Lattice constant a: theory against experiment

### K2PtBr4 (P4/mmm)
| source | value | notes |
|---|---|---|
| DFT-PBEsol | 7.313 Å | calculated |
| DFT-PBE | 7.499 Å | calculated |
| DFT-HSE06 | 7.475 Å | calculated |
| DFT-r2SCAN | 7.407 Å | calculated |
| measured | 7.35 Å | cell quoted from ICSD 6063 |

### Ca3BN3 (P4/mmm)
| source | value | notes |
|---|---|---|
| DFT-PBEsol | 3.521 Å | calculated |
| DFT-r2SCAN | 3.547 Å | calculated |
| DFT-PBE | 3.571 Å | calculated |
| measured | 3.549 Å | diffraction |

### Ba4OBr6 (P63mc)
| source | value | notes |
|---|---|---|
| DFT-PBE | 10.51 Å | calculated |
| DFT-HSE06 | 10.39 Å | calculated |
| measured | 10.301 Å | single crystal, 173 K, single-crystal X-ray diffraction |

### PrN (Fm-3m)
| source | value | notes |
|---|---|---|
| DFT-PBE | 5.07 Å | calculated |
| DFT-PBEsol | 4.975 Å | calculated |
| measured | 5.16 Å | NaCl type, structure type probable |
| measured | 5.17 Å | - |
| measured | 5.15 Å | rock salt |
| measured | 5.302 Å | diffraction |

### NdPO4 (P6222)
| source | value | notes |
|---|---|---|
| DFT-PBEsol | 7.068 Å | calculated |
| measured | 6.99 Å | hexagonal |

### half-Heusler MgCuSb (F-43m)
| source | value | notes |
|---|---|---|
| DFT-r2SCAN | 6.186 Å | calculated |
| DFT-PBEsol | 6.166 Å | calculated |
| DFT-PBE | 6.252 Å | calculated |
| measured | 6.168 Å | MgAgAs type (half-Heusler) |
| measured | 6.152 Å | cubic fluorite-like |
| measured | 6.15 Å | - |
| measured | 6.164 Å | cubic |

### Ta6Zn7 (R-3m)
| source | value | notes |
|---|---|---|
| DFT-r2SCAN | 5.016 Å | calculated |
| measured | 5.035 Å | cell quoted from ICSD entry 652935 |

### ReO3-type CaZrF6
| source | value | notes |
|---|---|---|
| DFT-HSE06 | 8.547 Å | calculated |
| DFT-r2SCAN | 8.533 Å | calculated |
| measured | 8.463 Å | 295 K, laboratory powder X-ray diffraction |
| measured | 8.468 Å | ordered ReO3 type, cubic, 298 K |

### La3GaBr3 (Pm-3m)
| source | value | notes |
|---|---|---|
| DFT-PBE | 6.145 Å | calculated |
| DFT-r2SCAN | 6.136 Å | calculated |
| measured | 6.075 Å | diffraction |

### Zr2Ir (I4/mcm)
| source | value | notes |
|---|---|---|
| DFT-r2SCAN | 6.504 Å | calculated |
| DFT-PBEsol | 6.463 Å | calculated |
| measured | 6.512 Å | - |
| measured | 6.51 Å | polycrystal, powder X-ray diffraction |

### Ti4MnBi2 (I4/mcm)
| source | value | notes |
|---|---|---|
| DFT-PBE | 10.54 Å | calculated |
| DFT-PBEsol | 10.39 Å | calculated |
| measured | 10.495 Å | tetragonal V4SiSb2-type, 300 K, powder X-ray diffraction |

### NaO4I (I41/a)
| source | value | notes |
|---|---|---|
| DFT (LDA) | 5.202 Å | calculated |
| measured | 5.32 Å | scheelite type |
| measured | 5.34 Å | scheelite, 303 K, X-ray powder diffraction |